{"formula": "V2AsO6", "sg": "No. 7", "xc": "r2SCAN+U", "maximum magnetic moment on an individual atom [μ_B]": 1.39, "Js [T]": 0.00, "E(lowest non-FM order) − E(FM) [meV per magnetic atom]": -38}
{"formula": "SrMo2O4", "sg": "P21/m", "xc": "r²SCAN", "remark": "the magnetic order is undecided", "maximum magnetic moment on an individual atom [μ_B]": 0.23, "Js [T]": 0.03, "magnitude of the spin polarisation of the Fermi-level density of states [%]": 13, "E(lowest non-FM order) − E(FM) [meV per magnetic atom]": -0.1}
{"formula": "Ag2ZnRuO4", "sg": "No. 12", "xc": "r²SCAN", "remark": "the magnetic order is undecided", "maximum magnetic moment on an individual atom [μ_B]": 0.51, "Js [T]": 0.00, "E(lowest non-FM order) − E(FM) [meV per magnetic atom]": -1}
{"formula": "TaVGe2", "sg": "No. 63", "xc": "r²SCAN", "maximum magnetic moment on an individual atom [μ_B]": 1.46, "Js [T]": 0.00, "magnitude of the spin polarisation of the Fermi-level density of states [%]": 0.00, "E(lowest non-FM order) − E(FM) [meV per magnetic atom]": -42}
{"formula": "Ni3(PO4)2", "sg": "Cmce", "xc": "r2SCAN+U", "remark": "the magnetic order is undecided", "maximum magnetic moment on an individual atom [μ_B]": 1.72, "Js [T]": 0.19, "E(lowest non-FM order) − E(FM) [meV per magnetic atom]": -3}
{"formula": "Ba8Sc2Cr4Hf5V2As2O20", "sg": "No. 123", "xc": "r²SCAN", "remark": "the magnetic order is undecided", "maximum magnetic moment on an individual atom [μ_B]": 2.67, "Js [T]": 0.15, "magnitude of the spin polarisation of the Fermi-level density of states [%]": 27}
{"formula": "MnRhO2(SeO3)", "sg": "No. 33", "xc": "r2SCAN+U+rVV10", "maximum magnetic moment on an individual atom [μ_B]": 3.44, "Js [T]": 0.00, "E(lowest non-FM order) − E(FM) [meV per magnetic atom]": -3}
{"formula": "BaV2OTe2", "sg": "No. 123", "xc": "r2SCAN+rVV10", "maximum magnetic moment on an individual atom [μ_B]": 1.93, "Js [T]": 0.00, "E(lowest non-FM order) − E(FM) [meV per magnetic atom]": -297}
{"formula": "Ca2RuO5", "sg": "No. 19", "xc": "HSE06", "maximum magnetic moment on an individual atom [μ_B]": 0.95, "Js [T]": 0.00, "E(lowest non-FM order) − E(FM) [meV per magnetic atom]": -2}
{"formula": "Rb2SrMn4P4", "sg": "No. 166", "xc": "r2SCAN+rVV10", "maximum magnetic moment on an individual atom [μ_B]": 3.81, "Js [T]": 0.00, "magnitude of the spin polarisation of the Fermi-level density of states [%]": 0.00, "E(lowest non-FM order) − E(FM) [meV per magnetic atom]": -341}
{"formula": "Ni2In2O5", "sg": "No. 2", "xc": "r2SCAN+U", "maximum magnetic moment on an individual atom [μ_B]": 1.67, "Js [T]": 0.00, "E(lowest non-FM order) − E(FM) [meV per magnetic atom]": -45.9}
{"formula": "Cs3FeI3Br2F", "sg": "No. 7", "xc": "r2SCAN+U", "maximum magnetic moment on an individual atom [μ_B]": 3.68, "Js [T]": 0.00, "E(lowest non-FM order) − E(FM) [meV per magnetic atom]": -5}
{"formula": "SrNiHf2O6", "sg": "No. 19", "xc": "r2SCAN+U", "remark": "the magnetic order is undecided", "maximum magnetic moment on an individual atom [μ_B]": 1.70, "Js [T]": 0.18, "E(lowest non-FM order) − E(FM) [meV per magnetic atom]": 0.0}
{"formula": "YVI5", "sg": "C2/m", "xc": "r2SCAN+U+rVV10", "remark": "the magnetic order is undecided", "maximum magnetic moment on an individual atom [μ_B]": 2.69, "Js [T]": 0.13, "E(lowest non-FM order) − E(FM) [meV per magnetic atom]": 0.0}
{"formula": "double perovskite La2NiIrO6", "xc": "r2SCAN+U", "maximum magnetic moment on an individual atom [μ_B]": 1.66, "Js [T]": 0.09, "E(lowest non-FM order) − E(FM) [meV per magnetic atom]": -8}
{"formula": "CoTi2Te5", "sg": "No. 2", "xc": "r2SCAN+rVV10", "maximum magnetic moment on an individual atom [μ_B]": 1.65, "Js [T]": 0.07, "magnitude of the spin polarisation of the Fermi-level density of states [%]": 55, "E(lowest non-FM order) − E(FM) [meV per magnetic atom]": 10}
{"formula": "orthorhombic YTiO3", "experimental value": "ordered moment 0.753 μB (for Ti, 2 K, neutron powder diffraction), saturation moment per atom 0.166 μB (single crystal)", "xc": "r2SCAN+U", "maximum magnetic moment on an individual atom [μ_B]": 0.68, "Js [T]": 0.20, "E(lowest non-FM order) − E(FM) [meV per magnetic atom]": 5}
{"formula": "NbMn2Rh3", "sg": "No. 187", "xc": "r²SCAN", "maximum magnetic moment on an individual atom [μ_B]": 3.84, "Js [T]": 0.00, "magnitude of the spin polarisation of the Fermi-level density of states [%]": 0.00, "E(lowest non-FM order) − E(FM) [meV per magnetic atom]": -230}
{"formula": "MnFeAl2", "sg": "I4/mmm", "experimental value": "MnFeAl2 (alloy, Pm-3m): saturation moment per atom 0.4725 μB (5 K, vibrating sample magnetometry)", "xc": "PBEsol", "remark": "the magnetic order is undecided", "maximum magnetic moment on an individual atom [μ_B]": 2.07, "Js [T]": 0.00, "magnitude of the spin polarisation of the Fermi-level density of states [%]": 0.00, "E(lowest non-FM order) − E(FM) [meV per magnetic atom]": -1}
{"formula": "ZnMn3Te4", "sg": "No. 121", "xc": "r2SCAN+rVV10", "maximum magnetic moment on an individual atom [μ_B]": 4.34, "Js [T]": 0.00, "E(lowest non-FM order) − E(FM) [meV per magnetic atom]": -85}
{"formula": "GeW2O7", "sg": "Pnma", "xc": "r2SCAN+U+rVV10", "maximum magnetic moment on an individual atom [μ_B]": 0.43, "Js [T]": 0.00, "E(lowest non-FM order) − E(FM) [meV per magnetic atom]": -5}
{"formula": "Cr3CoGa2", "sg": "No. 123", "xc": "BEEF-vdW", "maximum magnetic moment on an individual atom [μ_B]": 2.05, "Js [T]": 0.38, "magnitude of the spin polarisation of the Fermi-level density of states [%]": 48}
{"formula": "Fe10V9O30", "sg": "No. 1", "xc": "r2SCAN+U", "remark": "the magnetic order is undecided", "maximum magnetic moment on an individual atom [μ_B]": 3.98, "E(lowest non-FM order) − E(FM) [meV per magnetic atom]": -65}
{"formula": "NiSc2O4", "sg": "No. 2", "xc": "r2SCAN+U", "remark": "the magnetic order is undecided", "maximum magnetic moment on an individual atom [μ_B]": 1.67, "Js [T]": 0.10, "E(lowest non-FM order) − E(FM) [meV per magnetic atom]": -67}